Computed values

Calculations on KN$_{3}$ in No. 166 with DD-PBE0 yield a computed E$_{gap}$ of 7.77 eV. With r2SCAN+D3(BJ), we obtain for LaOH in R-3m a lowest optical-branch frequency at the BZ center (negative for an imaginary mode) of 98.94 cm⁻¹, an orientationally averaged electronic relative permittivity ε$_{r}$,∞ of 4.391, a n$_{∞}$ (orientational average) of 2.095 and a birefringence n$_{∥}$ − n$_{⊥}$ relative to the optic axis of -0.026. With r²SCAN, we obtain for Cd2ZnSeSTe in C2 a hole effective mass (harmonic mean over directions) of 0.267 m_e, a maximum zone-centre vibrational frequency of the computational cell of 275.3 cm⁻¹ and a ΔH$_{mix}$ relative to Cd$_{2}$ZnS$_{2}$Te (Imm2) and Cd$_{2}$ZnSe$_{2}$Te (Imm2) of 0.252 meV/atom. With GW (G0W0@r2SCAN), we obtain for CsRbZn2P2 in P-3m1 a computed E$_{g}$ (direct) of 1.554 eV. Calculations on ZrHfGe2O8 in Immm (at 5 GPa) with SG4 yield a volume per atom of 10.8 Å3/atom. Calculations on Zr2TaC2 in C2/c with MACE-MPA-0 (machine-learned potential) yield a bulk modulus of 186 GPa. Calculations on Sn$_{2}$GeS$_{3}$Se$_{3}$ in No. 156 with HSE06+D3(BJ) yield a volume per atom of 22.1 Å3/atom. Calculations on V$_{2}$PtGa in No. 123 with HSE06 (remark: doubtful: it includes the strain energy of another functional's geometry) yield a ΔH$_{f}$ of -0.52 eV/atom. With GGA-PBEsol, we obtain for Al5P2As2Sb in Imm2 a volume per atom of 23.0 Å3/atom. With PBEsol+DMFT, we obtain for ordered Mo$_{2.5}$W$_{0.5}$Co in No. 115 a maximum PM-phase persistent d-shell moment of 0.525 μ_B, a highest instantaneous on-site magnetic moment of the d electrons of 1.765 μ_B and a m*/m$_{band}$ of 1.429. Calculations on TlGaSSe in No. 186 (+2.4% (0001) biaxial strain) with HSE06+D3(BJ) yield a volume per atom of 25.5 Å3/atom. With PBEsol+DMFT, we obtain for Ta$_{2}$Nb$_{2}$CN in No. 156 a maximum PM-phase persistent d-shell moment of 0.085 μ_B, a highest instantaneous on-site magnetic moment of the d electrons of 1.690 μ_B and a m*/m$_{band}$ of 1.052. With rVV10, we obtain for KNO$_{2}$ in No. 44 a computed E$_{gap}$ of 2.36 eV. With GFN1-xTB (tight binding), we obtain for beta-Sn (under uniaxial strain of +1% in the [001] direction, other dimensions fixed) a lowest optical-branch frequency at the BZ center (negative for an imaginary mode) of -56.74 cm⁻¹. Calculations on Li$_{3}$VO$_{4}$ in No. 121 with PET-MAD-S 1.6 (machine-learned potential) yield a volume per atom of 10.5 Å3/atom. Experiment gives Li3VO4 (Pmn21) a volume of 10.65 Å³/atom (diffraction). With GGA-PBEsol, we obtain for Ta$_{5}$V$_{2}$ in No. 166 a bulk modulus of 203 GPa. With HSE06, we obtain for Ga3AlBP5 in Imm2 (on the lattice of Ga3AlBAs5) a computed E$_{g}$ (direct) of 1.659 eV. Calculations on VFe$_{4}$ in No. 139 with PBEsol+DMFT yield a maximum PM-phase persistent d-shell moment of 2.041 μ_B and a highest instantaneous on-site magnetic moment of the d electrons of 2.485 μ_B. With BEEF-vdW, we obtain for Au$_{2}$Mn in No. 12 a volume per atom of 17.5 Å3/atom. With LDA+U, we obtain for ZnAl$_{2}$SeS$_{3}$ in No. 8 a ΔH$_{mix}$ relative to ZnAl$_{2}$Se$_{4}$ (P-42m) and ZnAl$_{2}$S$_{4}$ (P-42m) of 5.257 meV/atom. With r²SCAN, we obtain for AgCuSc$_{2}$S$_{4}$ in No. 121 a volume per atom of 22.3 Å3/atom. With GGA-PBEsol, we obtain for 3C-SiC ((111) biaxial strain, ε$_{∥}$ = +4.5%, ε$_{⊥}$ = 0) an E$_{strained}$ − E$_{unstrained}$ of 71.03 meV/atom and a mean in-plane stress σ$_{∥}$ (positive = tensile) of 22.13 GPa. Calculations on ordered Rb$_{0.8}$Li$_{0.2}$H in No. 166 with GGA-PBEsol (remark: without LO-TO splitting) yield a highest phonon wavenumber at q = 0 (without LO–TO splitting) of 799 cm⁻¹. With r2SCAN+SOC, we obtain for Cu3Au-type VPt$_{3}$ (uniaxial [111] strain of +2%) a DOS within ~0.2 eV of E$_{F}$ of 0.933 states/eV per atom, a maximum local spin moment of 1.687 μ_B and a magnitude of the largest atomic orbital magnetic moment of 0.047 μ_B. As measured, unstrained VPt3 (phase not stated) has an ordered moment of 1 μB (for V, 1.7 K, atomically ordered). Calculations on CdHf$_{3}$N$_{4}$ in No. 221 with HSE12s yield a bulk modulus of 262 GPa. Calculations on Pt2Mo-type VNi$_{2}$ (-1.6% (001) biaxial strain) with PET-OMAD-S (machine-learned potential) (remark: without LO-TO splitting) yield a highest phonon wavenumber at q = 0 (without LO–TO splitting) of 292 cm⁻¹. With r²SCAN, we obtain for In$_{4}$AlN$_{3}$Sb$_{2}$ in No. 44 a calculated density of 6.095 g/cm^3, an average nearest-neighbor distance ⟨d$_{NN}$⟩ of 2.351 Å, an a of 3.334 Å, a unit cell dimension b of 3.469 Å, a c lattice constant of 36.35 Å and an average N-site bond length (4 nearest neighbors) of 2.118 Å. With r2SCAN+D3(BJ), we obtain for ZrS3 in P21/m (-1% uniaxial strain along [100]) a computed E$_{g}$ (direct) of 1.574 eV. In the lab, unstrained ZrS3 (ZrSe3 type, P21/m) shows a smallest direct gap of 2.57 eV (single crystal, E perpendicular to b, optical absorption). Calculations on MnAlPb in I4mm with LDA (VWN) yield a total magnetic moment per atom of 0.98 μB/atom. Calculations on CsRb$_{3}$TlBr$_{5}$ in No. 1 with r²SCAN yield a volume per atom of 42.1 Å3/atom. Calculations on ScOBr in No. 129 with r²SCAN yield a static k value of 31.2. With r2SCAN+SOC, we obtain for GeS in Cmcm (remark: doubtful: the gap is so narrow that the bands may be crossed or inverted) a computed E$_{gap}$ of 0.05 eV. Experiment gives GeS (B16, Pnma) a band gap of 1.77 eV.